Calculated properties

ordered Si0.5Ge0.5 [P-6m2, No. 187] (+2.4% biaxial strain in the (10-10) plane) was studied in GFN1-xTB (tight binding) (remark: without LO-TO splitting), where its ω_max(Γ) equals 415 cm⁻¹. In the lab, Si0.5Ge0.5 (diamond-type random alloy, Fd-3m) shows a highest zone-centre phonon of 490 cm⁻¹ (film, 300 K, Raman scattering). Ca6AuAl [C2/m, No. 12] was studied in PET-OMAD-S (machine-learned potential) (remark: without LO-TO splitting), where its ω_max(Γ) equals 239 cm⁻¹.